Si2Ge in Pm by PET-MAD-S 1.6 (machine-learned potential) => atomic volume 20.3 Å³/atom
AgLiS in Cmcm by LDA => atomic volume 17.3 Å³/atom
HfZrGe2O8 in Pm, monoclinic by PBEsol (remark: doubtful) => atomic volume 17.9 Å³/atom
ZrTi2O in Cmmm, orthorhombic by PBE => atomic volume 15.0 Å³/atom
KRbSn2O3 in R-3m by MACE-MPA-0+D3(BJ) (machine-learned potential) => atomic volume 23.1 Å³/atom
Ti2Nb5 in C2/m by PBE => atomic volume 17.8 Å³/atom
Sr2CN2Cl2 in C2/m by revPBE => atomic volume 22.7 Å³/atom; vs lab value: volume 20.98 Å³/atom (diffraction)
BaSrTiSnO6 in Pmmm by rigid-ion Morse (force field) => atomic volume 13.1 Å³/atom